First-principles data

monoclinic rubidium copper palladium telluride RbCuPdTe5 in P2_1/m, temperature: 300, bands: hse06, carriers: electrons, doping: 19 / strained cells' levels (r2SCAN, without spin-orbit coupling) / conduction-band deformation potential: 0.8 eV
monoclinic lanthanum tungsten oxide La2WO6 in P2/c / r2SCAN meta-GGA / ε∞: 4.57 / lowest Γ-point optical vibrational wavenumber: 58 1/cm / highest optical phonon frequency for q → 0 including the nonanalytic term: 827 1/cm / mean polar phonon frequency: 153 1/cm
trigonal calcium magnesium antimonide CaMg2Sb2 in P-3m1 / r2SCAN meta-GGA / average volume per atom: 28 Å^3/atom; vs measured: volume 28.51 Å³/atom (diffraction)
tetragonal Zn2MnBa2As2O2 in I4/mmm / r2SCAN meta-GGA / ρ_calc: 6.13 g cm⁻³ / formation energy with respect to competing phases: 0 meV/atom / cohesion energy: 3.96 eV/atom / total density of states (TDOS) at EF: 0.05 per eV per atom
1T-SnSe2 in P-3m1 / AMSET (r2SCAN's bands fitted to HSE06's, with spin-orbit coupling) / n-type Seebeck coefficient S (10¹⁹ cm⁻³, 300 K, AMSET): -286 μV/K / electron POP scattering rate at 300 K (undoped crystal): 44.1 per ps / ratio of POP to total scattering rate for electrons in the pristine crystal at T = 300 K: 91 %
hexagonal intermetallic BaRh4Sn6 in P-6m2 / r2SCAN meta-GGA / energy width of the hyperbolic regime: 0.00 eV / chroma in the L*a*b* color space: 3 / CIE L*: 74 / a*: 2 / color coordinate b*: 2 / smallest principal value of ħω_p: 2.43 eV
tetragonal BiLaPo in P4/nmm / r2SCAN+rVV10 / average volume per atom: 34 Å^3/atom
monoclinic thallium rhenium oxide TlReO4 in P2_1 / r2SCAN meta-GGA / magnetic moment: 0.0 μB per atom